First-principles data

vacancy-ordered double perovskite cesium hexachlorostannate(IV) | HSE06@PBE | calculated energy gap 4.0 eV; vs measured: optical gap = 4.89 eV (powder, diffuse reflectance)